Calculated properties

According to DFT (PBEsol), tetragonal Cu2AuIn (P4/mmm) has a near-Fermi-level density of states (DOS, window half-width ≈ 0.2 eV) of 0.285 states/eV per atom, a Fermi-surface average of vF of 11.25 10⁵ m/s, a polycrystalline shear modulus in the Voigt-Reuss-Hill approximation of 37.34 GPa, a Young's modulus (Voigt–Reuss–Hill average) of 102.7 GPa, a C11 of 182.1 GPa and a C12 of 111.3 GPa.

At the r2SCAN+rVV10 level, VCu6In (P4/mmm) (remark: not the ground state) shows a near-Fermi-level density of states (DOS, window half-width ≈ 0.2 eV) of 0.370 states/eV per atom, a spin polarisation near the Fermi level of -24.14 % and a largest atomic spin magnetic moment of 1.953 Bohr magnetons.

At the DFT (r2SCAN) level, hexagonal LaGa2 (P6/mmm) (at the lattice parameters of CaGa2) (remark: doubtful: it relaxed to a cell whose proportions differ from the given one's by over 8%) shows a near-Fermi-level density of states (DOS, window half-width ≈ 0.2 eV) of 0.460 states/eV per atom and a Fermi-surface average of vF of 5.161 10⁵ m/s.

According to SG4, rhombohedral Ga2Al2N3P (R3m) ((0001) biaxial strain, ε = -1%) has a near-Fermi-level density of states (DOS, window half-width ≈ 0.2 eV) of 0.114 states/eV per atom.

At the DFT (PBEsol) level, hexagonal Y3NiZn2Al3 (P-62m) (under uniaxial strain of +2% in the [0001] direction) shows a near-Fermi-level density of states (DOS, window half-width ≈ 0.2 eV) of 0.731 states/eV per atom and a stress along the uniaxial loading direction (positive for tension) of 0.492 GPa.

At the DFT (PBEsol) level, tetragonal SrPdAl3 (I4mm) shows a near-Fermi-level density of states (DOS, window half-width ≈ 0.2 eV) of 0.453 states/eV per atom, a polycrystalline shear modulus in the Voigt-Reuss-Hill approximation of 37.03 GPa, a Young's modulus (Voigt–Reuss–Hill average) of 95.22 GPa, a C11 of 125.5 GPa, a C12 of 28.39 GPa and a C13 of 60.99 GPa.

At the hybrid DFT (HSE06) level, tetragonal LuCdSn2 (P4/nmm) shows a near-Fermi-level density of states (DOS, window half-width ≈ 0.2 eV) of 0.401 states/eV per atom.

According to r2SCAN-L, orthorhombic Sc6AlGaO2 (Fmmm) (under uniaxial strain of -1.5% in the [010] direction) has a near-Fermi-level density of states (DOS, window half-width ≈ 0.2 eV) of 0.549 states/eV per atom.

According to rev-vdW-DF2, hexagonal NbMo2Se4Te2 (P-6m2) (under uniaxial strain of +1.6% in the [11-20] direction, other dimensions fixed) has a near-Fermi-level density of states (DOS, window half-width ≈ 0.2 eV) of 0.466 states/eV per atom, a spin polarisation near the Fermi level of -1.17 %, a largest atomic spin magnetic moment of 0.177 Bohr magnetons, an E_strain of 1.557 meV/atom and a stress along the uniaxial loading direction (positive for tension) of 1.330 GPa.

At the LAK level, rhombohedral Pd3WSe5 (R3) shows a near-Fermi-level density of states (DOS, window half-width ≈ 0.2 eV) of 0.475 states/eV per atom.

According to LAK, cubic Zr3Ir (Pm-3n) has a near-Fermi-level density of states (DOS, window half-width ≈ 0.2 eV) of 1.255 states/eV per atom.

According to DFT (PBEsol), TaMoAuAl5 (Pmm2) (-0.5% biaxial strain in the (100) plane) has a near-Fermi-level density of states (DOS, window half-width ≈ 0.2 eV) of 0.314 states/eV per atom, an E_strain of 0.574 meV/atom and a mean in-plane stress (negative in compression) of -1.177 GPa.

At the hybrid DFT (HSE06) level, cubic Hf4Se (Pm-3m) shows a near-Fermi-level density of states (DOS, window half-width ≈ 0.2 eV) of 0.455 states/eV per atom.

According to DFT (PBEsol), trigonal Ta2Cr3C2N3 (P3m1) has a near-Fermi-level density of states (DOS, window half-width ≈ 0.2 eV) of 0.237 states/eV per atom.

According to DFT (r2SCAN), tetragonal InGaSb2 (P4/mmm) has a near-Fermi-level density of states (DOS, window half-width ≈ 0.2 eV) of 0.540 states/eV per atom and a Fermi-surface average of vF of 8.983 10⁵ m/s.

According to DFT (r2SCAN), Ni2AuIn2 (P3m1) has a near-Fermi-level density of states (DOS, window half-width ≈ 0.2 eV) of 0.490 states/eV per atom.

According to r2SCAN+D3(BJ), hexagonal MoP ((11-20) biaxial strain, ε = +1%) has a near-Fermi-level density of states (DOS, window half-width ≈ 0.2 eV) of 0.367 states/eV per atom, a Fermi-surface average of vF of 6.472 10⁵ m/s, an E_strain of 4.414 meV/atom and a mean in-plane stress (negative in compression) of 4.927 GPa.

At the WC level, tetragonal Ga5N4P (I-4m2) shows a near-Fermi-level density of states (DOS, window half-width ≈ 0.2 eV) of 0.045 states/eV per atom.

At the PBEsol+SOC level, rocksalt GaTe shows a near-Fermi-level density of states (DOS, window half-width ≈ 0.2 eV) of 0.383 states/eV per atom.

According to MS1, orthorhombic Hf6AlGaN2 (Amm2) has a near-Fermi-level density of states (DOS, window half-width ≈ 0.2 eV) of 0.464 states/eV per atom.

According to r2SCAN+rVV10, Co3Mn (P-6m2) has a near-Fermi-level density of states (DOS, window half-width ≈ 0.2 eV) of 0.850 states/eV per atom, a Fermi-surface average of vF of 2.727 10⁵ m/s, a spin polarisation near the Fermi level of -66.43 % and a largest atomic spin magnetic moment of 3.448 Bohr magnetons. Measurements on Co0.75Mn0.25 (alloy, Fm-3m) find an ordered moment of 0.6 μB (for Co, average moment).

At the DFT (r2SCAN) level, orthorhombic RuPd3Ir2Si3 (Amm2) (at the lattice parameters of RuPd3Ni2Si3) shows a near-Fermi-level density of states (DOS, window half-width ≈ 0.2 eV) of 0.474 states/eV per atom, a polycrystalline shear modulus in the Voigt-Reuss-Hill approximation of 89.41 GPa, a Young's modulus (Voigt–Reuss–Hill average) of 245.9 GPa, a VRH Poisson's ratio of 0.375, a polycrystalline P-wave velocity of 5.955 km/s and a shear sound speed (polycrystalline) of 2.660 km/s.

According to MGGAC, cubic Ta7Ni (Im-3m) ((110) biaxial strain, ε = +2.25%) has a near-Fermi-level density of states (DOS, window half-width ≈ 0.2 eV) of 1.002 states/eV per atom.

According to PBEsol+SOC, orthorhombic LaCrC2 (Amm2) (under an applied pressure of 8 GPa) (remark: doubtful: the average over energy may be far from the value at the Fermi level itself, and can even change the other way) has a near-Fermi-level density of states (DOS, window half-width ≈ 0.2 eV) of 0.398 states/eV per atom.

According to DFT (r2SCAN), tetragonal Nb4CrCN4 (I4mm) has a near-Fermi-level density of states (DOS, window half-width ≈ 0.2 eV) of 0.386 states/eV per atom, a spin polarisation near the Fermi level of 2.76 % and a largest atomic spin magnetic moment of 2.942 Bohr magnetons.

According to hybrid DFT (HSE06), CoPd2CuSn4 (P3m1) has a near-Fermi-level density of states (DOS, window half-width ≈ 0.2 eV) of 0.419 states/eV per atom.

According to TASK, ReMoPAs3 (Cm) has a near-Fermi-level density of states (DOS, window half-width ≈ 0.2 eV) of 0.407 states/eV per atom.

At the hybrid DFT (HSE06) level, Gd2AgZn (P4/mmm) (+2% biaxial strain in the (001) plane, other dimensions held) shows a near-Fermi-level density of states (DOS, window half-width ≈ 0.2 eV) of 0.598 states/eV per atom, a spin polarisation near the Fermi level of 18.76 %, a largest atomic spin magnetic moment of 7.354 Bohr magnetons, an E_strain of 7.851 meV/atom and a mean in-plane stress (negative in compression) of 2.430 GPa.

At the DFT-LDA level, orthorhombic TaS3 (Cmcm) shows a near-Fermi-level density of states (DOS, window half-width ≈ 0.2 eV) of 0.226 states/eV per atom.

According to DFT (PBEsol), LaCu6As2 (P4/mmm) has a near-Fermi-level density of states (DOS, window half-width ≈ 0.2 eV) of 0.364 states/eV per atom.

According to WC, A15 V3Sb (Pm-3n) (remark: doubtful: the average over energy may be far from the value at the Fermi level itself, and can even change the other way) has a near-Fermi-level density of states (DOS, window half-width ≈ 0.2 eV) of 0.632 states/eV per atom.

According to DFT (PBEsol), tetragonal V5CoSi2 (P-4m2) (under uniaxial strain of +3.6% in the [110] direction, other dimensions fixed) has a near-Fermi-level density of states (DOS, window half-width ≈ 0.2 eV) of 0.793 states/eV per atom, an E_strain of 17.11 meV/atom and a stress along the uniaxial loading direction (positive for tension) of 12.30 GPa.